Simulation summary

## Na4Mg4Sb3P (space group Cm), neutral Sb-on-P antisite, 48-atom cell, from the pure elements
revPBE results
remark: doubtful: it includes the strain energy of another functional's geometry
E_f: 0.28 eV

## iron tribromide (space group R-3, No. 148), freestanding sheet, number of layers: 2
rev-vdW-DF2 results
average nearest-neighbor distance: 2.531 Å
geometric thickness (center to center of the outermost atoms): 9.073 Å
average interlayer spacing: 6.124 Å

## clausthalite (lead monoselenide), (001) surface plane, 12.4 Å thick film
SCAN results
IP: 4.73 eV

## BaCaHfZrO6 (space group I-4, No. 82)
MACE-MPA-0 (machine-learned potential) results
remark: doubtful: the cell and its end members may not have kept one structure
energy relative to the composition-weighted average of BaCaZr2O6 and BaCaHf2O6 in their I-42m forms: 0.473 meV atom⁻¹

## HfZrC2(10-10) surface (space group R-3m, No. 166), 4.7 Å thick film
PBE results
work function φ: 3.88 eV

## LaAlH6(11-20) surface (space group R-3m, No. 166), 9.7 Å thick film
PBE results
IP: 5.28 eV

## VSn2S6 (space group C2/m, No. 12), freestanding sheet, 1L
PBE results
density of states within about 0.2 eV of the Fermi energy: 0.367 states/eV per atom
spin polarization near the Fermi level: 96.54 %
largest atomic spin magnetic moment: 0.985 μB

## BaPb2Ti3O9 (space group P3m1, No. 156)
PBE results
remark: doubtful: the cell and its end members may not have kept one structure
energy relative to the composition-weighted average of BaTiO3 and PbTiO3 in their R3m forms: 2.020 meV atom⁻¹

## Li3Al2 (space group R-3m, No. 166), point defect Si(Al), site fraction 1/14
PBEsol results
density of states within about 0.4 eV of the Fermi energy: 0.177 states/eV per atom

## L21 NbRu2Al(110) surface, 8.6 Å thick film
vdW-DF-cx results
work function φ: 4.37 eV

## GST-124 (space group R-3m, No. 166), neutral point defect V(Te) (next to 3 Ge and 3 Te), 28-atom cell, chemical potentials of the pure elements
r2SCAN results
E_f: 0.56 eV

## tetragonal thallium monoselenide
PET-OMat-S (machine-learned potential) results
ΔH_f: -0.29 eV/atom
expt.: formation enthalpy = -14.65 kcal/mol (298 K)

## B4Al4P6SbAs (space group Imm2, No. 44)
LDA results
remark: doubtful: it includes the strain energy of another functional's geometry
ΔH_f: -0.11 eV/atom

## TiIrSi2 (space group Pmc21, No. 26)
PBE results
density of states within about 0.2 eV of the Fermi energy: 0.618 states/eV per atom

## iron diantimonide(001) surface (space group Pnnm, No. 58), 4.7 Å thick film
PBEsol results
work function φ: 4.21 eV

## ScVSi4 (space group F222), (110) surface, 6.3 Å film
vdW-DF-C09 results
density of states within about 0.2 eV of the Fermi energy: 0.480 states/eV per atom

## GaAl4P5 (space group I-4m2), (100) surface, 5.8 Å film
MACE-MPA-0 (machine-learned potential) results
specific surface energy: 0.81 J m-2

## B2 ruthenium monoaluminide(110) surface, 6.4 Å thick film
PBE results
average nearest-neighbor distance: 2.581 Å
film thickness (nucleus to nucleus): 4.218 Å
shortest interatomic distance: 2.574 Å

## beta-NaFeO2-type lithium gallium disulfide(100) surface, 9.8 Å thick film
PBE+D3(BJ) results
calculated minimum vertical band gap: 2.452 eV
expt.: bulk LiGaS2 (orthorhombic Pna21): band gap = 4.15 eV (single crystal, optical absorption)

## SiGe (space group Pmm2, No. 25)
HSE06@PBE results
calculated largest energy gap near the Fermi level: 0.975 eV
calculated E_LUMO − E_HOMO: 0.975 eV
expt.: Si0.5Ge0.5 (alloy, amorphous): optical gap = 1.45 eV (film, hydrogenated a-Si,Ge:H, about 50 at.% Ge, glow discharge, Tauc plot)

## Ge7Si5 (space group P1, No. 1), neutral point defect V(Ge) (site 2 of 7), 24-atom simulation cell, Si-rich chemical potentials
vdW-DF results
remark: doubtful: it includes the strain energy of another functional's geometry
E_f: 2.60 eV

## disilicon dinitride oxide(110) surface (space group Cmc21, No. 36), 9.4 Å thick film
PBE0 results
IP: 8.01 eV

## LiMg2(0001) surface (space group P63/mmc, No. 194), 15.1 Å thick film
r2SCAN+D3(BJ) results
remark: doubtful
density of states within about 0.2 eV of the Fermi energy: 0.462 states/eV per atom

## chalcopyrite zinc silicon diphosphide(110) surface, 5.7 Å thick film
r2SCAN results
IP: 5.69 eV